Task: estimate the r2SCAN+rVV10 shifted to the HSE06 gap result for C4H8Cl3NO in Cc.
Answer: RI (long-wavelength limit) 1.62, electronic contribution to the dielectric constant 2.62, index of refraction n for 589 nm light 1.64, optical birefringence (λ → ∞) 0.126, birefringence at 589 nm 0.134 and reciprocal dispersive power 49

Task: estimate the r2SCAN+rVV10 shifted to the HSE06 gap result for HgCdIn2I4 in C2/m, #12.
Answer: RI (long-wavelength limit) 2.81, electronic contribution to the dielectric constant 7.91, index of refraction n for 589 nm light 3.36, optical birefringence (λ → ∞) 0.223, birefringence at 589 nm 0.726 and energy at which direct absorption first reaches 1 per micrometre 1.98 eV

Task: estimate the r2SCAN+rVV10 shifted to the HSE06 gap result for Ba5CrN5 in C2/m, #12.
Answer: RI (long-wavelength limit) 3.30, electronic contribution to the dielectric constant 10.9, index of refraction n for 589 nm light 2.75, optical birefringence (λ → ∞) 0.824, birefringence at 589 nm 0.482 and energy at which direct absorption first reaches 1 per micrometre 0.61 eV

Q: What does r2SCAN shifted to the HSE06 gap give for Y4Ti3SnO14 in R-3m?
A: The RI (long-wavelength limit) is 2.10, the electronic contribution to the dielectric constant is 4.42, the index of refraction n for 589 nm light is 2.16, the optical birefringence (λ → ∞) is 0.041, the birefringence at 589 nm is 0.050 and the reciprocal dispersive power is 29.

Task: estimate the r2SCAN+rVV10 shifted to the HSE06 gap result for Ba5Bi2OTe in P4/mmm, #123.
Answer: RI (long-wavelength limit) 2.86, electronic contribution to the dielectric constant 8.18, index of refraction n for 589 nm light 3.33, optical birefringence (λ → ∞) 0.068, birefringence at 589 nm 0.289 and energy at which direct absorption first reaches 1 per micrometre 1.01 eV

Task: estimate the r2SCAN shifted to the HSE06 gap result for K3La2PrO6 in C2/m, #12.
Answer: RI (long-wavelength limit) 1.84, electronic contribution to the dielectric constant 3.38, index of refraction n for 589 nm light 1.87, optical birefringence (λ → ∞) 0.094, birefringence at 589 nm 0.102 and reciprocal dispersive power 36

Q: What does r2SCAN+rVV10 shifted to the HSE06 gap give for PbUSn2S6 in R3?
A: The RI (long-wavelength limit) is 3.27, the electronic contribution to the dielectric constant is 10.7, the index of refraction n for 589 nm light is 4.02, the optical birefringence (λ → ∞) is 0.291, the birefringence at 589 nm is 0.696 and the energy at which direct absorption first reaches 1 per micrometre is 1.54 eV.

Q: What does r2SCAN+rVV10 shifted to the HSE06 gap give for AuS (gold monosulfide) in C2/m, #12?
A: The RI (long-wavelength limit) is 3.22, the electronic contribution to the dielectric constant is 10.3, the index of refraction n for 589 nm light is 4.28, the optical birefringence (λ → ∞) is 0.986, the birefringence at 589 nm is 2.230 and the energy at which direct absorption first reaches 1 per micrometre is 1.93 eV.

Task: estimate the r2SCAN+rVV10 shifted to the HSE06 gap result for NbBrCl3 in C2/m, #12.
Answer: RI (long-wavelength limit) 2.26, electronic contribution to the dielectric constant 5.12, index of refraction n for 589 nm light 2.46, optical birefringence (λ → ∞) 0.317, birefringence at 589 nm 0.499 and energy at which direct absorption first reaches 1 per micrometre 2.54 eV

Q: What does r2SCAN+rVV10 shifted to the HSE06 gap give for BaSrTe4 in P4/nbm, #125?
A: The RI (long-wavelength limit) is 2.82, the electronic contribution to the dielectric constant is 7.94, the index of refraction n for 589 nm light is 3.62, the optical birefringence (λ → ∞) is 0.622, the birefringence at 589 nm is 1.258 and the energy at which direct absorption first reaches 1 per micrometre is 1.97 eV.

Q: What does r2SCAN+U shifted to the HSE06 gap give for Rb2NaCeBr6 in P21/c, #14?
A: The RI (long-wavelength limit) is 1.62, the electronic contribution to the dielectric constant is 2.61, the index of refraction n for 589 nm light is 1.63, the optical birefringence (λ → ∞) is 0.004, the birefringence at 589 nm is 0.004 and the reciprocal dispersive power is 51.

Q: What does r2SCAN+rVV10 shifted to the HSE06 gap give for C22H26Cd2N8O18 in P-1, #2?
A: The RI (long-wavelength limit) is 1.70, the electronic contribution to the dielectric constant is 2.89, the index of refraction n for 589 nm light is 1.74, the optical birefringence (λ → ∞) is 0.304, the birefringence at 589 nm is 0.337 and the reciprocal dispersive power is 25.

Q: What does r2SCAN shifted to the HSE06 gap give for K3TaO4 in I-42m, #121?
A: The RI (long-wavelength limit) is 1.60, the electronic contribution to the dielectric constant is 2.55, the index of refraction n for 589 nm light is 1.62, the optical birefringence (λ → ∞) is 0.002, the birefringence at 589 nm is 0.002 and the reciprocal dispersive power is 44.

Task: estimate the r2SCAN+rVV10 shifted to the HSE06 gap result for SrBiCuTe3 in P21/m, #11.
Answer: RI (long-wavelength limit) 3.34, electronic contribution to the dielectric constant 11.2, index of refraction n for 589 nm light 4.18, optical birefringence (λ → ∞) 0.125, birefringence at 589 nm 0.443 and energy at which direct absorption first reaches 1 per micrometre 1.83 eV

Task: estimate the r2SCAN shifted to the HSE06 gap result for Ag2CdSiSe2S2 in Fmm2.
Answer: RI (long-wavelength limit) 2.48, electronic contribution to the dielectric constant 6.16, index of refraction n for 589 nm light 2.70, optical birefringence (λ → ∞) 0.087, birefringence at 589 nm 0.156 and energy at which direct absorption first reaches 1 per micrometre 1.85 eV

Task: estimate the r2SCAN+rVV10 shifted to the HSE06 gap result for RbKPuCl6 in P-31c, #163.
Answer: RI (long-wavelength limit) 1.64, electronic contribution to the dielectric constant 2.69, index of refraction n for 589 nm light 1.67, optical birefringence (λ → ∞) 0.040, birefringence at 589 nm 0.047 and reciprocal dispersive power 26

Task: estimate the r2SCAN+rVV10 shifted to the HSE06 gap result for Cs2HgSe2 in Pbam, #55.
Answer: RI (long-wavelength limit) 2.07, electronic contribution to the dielectric constant 4.29, index of refraction n for 589 nm light 2.19, optical birefringence (λ → ∞) 0.449, birefringence at 589 nm 0.567 and reciprocal dispersive power 11

Q: What does r2SCAN+rVV10 shifted to the HSE06 gap give for double perovskite Cs2NaSmCl6 (remark: 4f levels left out)?
A: The RI (long-wavelength limit) is 1.67, the electronic contribution to the dielectric constant is 2.81, the index of refraction n for 589 nm light is 1.70, the reciprocal dispersive power is 44, the energy at which direct absorption first reaches 1 per micrometre is 6.56 eV and the calculated offset of the absorption onset above the band gap is 0.16 eV.

Task: estimate the r2SCAN shifted to the HSE06 gap result for FrTcF6 in R-3m, #166.
Answer: RI (long-wavelength limit) 1.59, electronic contribution to the dielectric constant 2.54, index of refraction n for 589 nm light 1.71, optical birefringence (λ → ∞) 0.010, birefringence at 589 nm 0.062 and energy at which direct absorption first reaches 1 per micrometre 2.06 eV

Q: What does r2SCAN shifted to the HSE06 gap give for MgNbRuIn in F-43m?
A: The RI (long-wavelength limit) is 5.01, the electronic contribution to the dielectric constant is 25.1, the index of refraction n for 589 nm light is 5.52, the energy at which direct absorption first reaches 1 per micrometre is 1.54 eV, the calculated offset of the absorption onset above the band gap is 0.50 eV and the energy at which direct absorption first reaches 10 per micrometre is 1.59 eV.

Q: What does r2SCAN+rVV10 shifted to the HSE06 gap give for C3H4N4Na2O7 in C2/c, #15?
A: The RI (long-wavelength limit) is 1.85, the electronic contribution to the dielectric constant is 3.44, the index of refraction n for 589 nm light is 2.04, the optical birefringence (λ → ∞) is 0.593, the birefringence at 589 nm is 0.888 and the reciprocal dispersive power is 3.4.

Q: What does r2SCAN+rVV10 shifted to the HSE06 gap give for Ca5PoSe4 in I4/m?
A: The RI (long-wavelength limit) is 2.32, the electronic contribution to the dielectric constant is 5.40, the index of refraction n for 589 nm light is 2.46, the optical birefringence (λ → ∞) is 0.001, the birefringence at 589 nm is 0.003 and the reciprocal dispersive power is 13.

Task: estimate the r2SCAN shifted to the HSE06 gap result for SnO2 (stannic oxide) in Pbcn, #60.
Answer: RI (long-wavelength limit) 1.94, electronic contribution to the dielectric constant 3.78, index of refraction n for 589 nm light 1.99, optical birefringence (λ → ∞) 0.049, birefringence at 589 nm 0.045 and reciprocal dispersive power 29
Measurements on SnO2 (P42/mnm) find a refractive index of 2.04 and an electronic permittivity of 4.05 (average over crystal directions). Measurements on SnO2 (cassiterite, P42/mnm) find a size of the birefringence of 0.1 (single crystal, at 589 nm, natural mineral).

Task: estimate the r2SCAN+rVV10 shifted to the HSE06 gap result for CsMg4AsP2 in P4/mmm, #123.
Answer: RI (long-wavelength limit) 2.53, electronic contribution to the dielectric constant 6.41, index of refraction n for 589 nm light 2.78, optical birefringence (λ → ∞) 0.035, birefringence at 589 nm 0.058 and energy at which direct absorption first reaches 1 per micrometre 2.64 eV